Computed values

We ran r²SCAN on L21 Ni<sub>2</sub>FeGa and found that its atomic volume is 11.6 Å³/atom. We ran r²SCAN on CaH<sub>2</sub> (calcium dihydride) (P4/nmm) and found that its atomic volume is 12.1 Å³/atom. Experiment gives CaH2 (Pnma) a volume of 11.98 Å³/atom (diffraction). When Cu<sub>4</sub>SnP<sub>10</sub> (R3m) is calculated with r²SCAN, the atomic volume is 18.1 Å³/atom. We ran r2SCAN+rVV10 on Li<sub>2</sub>InAs (Fm-3m) and found that its atomic volume is 18.0 Å³/atom. When AgSbO3 (Fd-3m) is calculated with r2SCAN+rVV10, the atomic volume is 13.5 Å³/atom. As measured, AgSbO3 (Fd-3m) has a volume of 13.44 Å³/atom (298 K, diffraction). We ran r²SCAN on SrLaO<sub>2</sub> (P4/nmm) and found that its atomic volume is 17.1 Å³/atom. We ran r²SCAN on LuSF (R-3m) and found that its atomic volume is 18.3 Å³/atom. Experimentally, it has a volume of 18.72 Å³/atom (diffraction). When ordered Hf<sub>0.5</sub>Zr<sub>0.5</sub> (P4/mmm) is calculated with r²SCAN, the atomic volume is 22.8 Å³/atom. We ran r2SCAN+rVV10 on CuBeF4 (P21/c) and found that its atomic volume is 11.2 Å³/atom. When NaLiTl (Cmcm) is calculated with r²SCAN, the atomic volume is 24.3 Å³/atom. We ran rev-vdW-DF2 on TaWSi<sub>4</sub> (P4/mmm) and found that its atomic volume is 14.1 Å³/atom. We ran r2SCAN+rVV10 on LiAlTe<sub>2</sub> (lithium aluminum ditelluride) (Ibam) and found that its atomic volume is 29.1 Å³/atom. When K<sub>3</sub>OBr (P6<sub>3</sub>/mmc) is calculated with vdW-DF-cx, the atomic volume is 29.3 Å³/atom. We ran r²SCAN on CdSnP2 (Pna21) and found that its atomic volume is 25.5 Å³/atom. When KIO<sub>3</sub> (potassium iodate) (R3c) is calculated with r2SCAN+rVV10, the atomic volume is 17.1 Å³/atom. As measured, KIO3 (P1) has a volume of 17.78 Å³/atom (diffraction). We ran r²SCAN on MoNi<sub>5</sub>Al<sub>6</sub> (P4/mmm) and found that its atomic volume is 12.3 Å³/atom.